HgZnSnS4 (I-4) was studied in PET-OMat-S (machine-learned potential), where its atomic volume equals 26 Å³ per atom. PtNiGeSi (Pmn21) (+2.4% biaxial strain in the (100) plane) was studied in PET-MAD-S 1.6 (machine-learned potential), where its atomic volume equals 15 Å³ per atom. brookite titanium dioxide (+1.2% biaxial strain in the (001) plane) was studied in PBEsol, where its atomic volume equals 11 Å³ per atom. Experiment gives unstrained TiO2 (Pbca) a volume of 10.72 Å³/atom (diffraction). Within PBEsol, NaScNi4Si2 (P-6m2) is found to have an atomic volume of 15 Å³ per atom. In3Ag5S4 (Cm) was studied in PBE (remark: doubtful: it relaxed to a cell whose proportions differ from the given one's by over 8%), where its atomic volume equals 28 Å³ per atom. Within PBE+D3(BJ), LiAu2 (P-3m1) is found to have an atomic volume of 16 Å³ per atom. Within PET-OMAD-S (machine-learned potential), Cs2AgInBr3Cl3 (Fmm2) is found to have an atomic volume of 30 Å³ per atom. GeSi5N8 (Pm) (+1.5% biaxial strain in the (001) plane) was studied in PET-OMat-S (machine-learned potential), where its atomic volume equals 11 Å³ per atom. α-tungsten diphosphide (+2% uniaxial strain along [001]) was studied in PBEsol, where its atomic volume equals 15 Å³ per atom. As measured, unstrained WP2 (C2/m) has a volume of 14.60 Å³/atom (diffraction). Within rigid-ion Morse (force field), CaSc2Si2O8 (P-3c1) is found to have an atomic volume of 15 Å³ per atom. Within MACE-MPA-0 (machine-learned potential), HfZr3N4 (P4/mmm) is found to have an atomic volume of 12 Å³ per atom. AgS (I41/acd) was studied in PBEsol, where its atomic volume equals 19 Å³ per atom.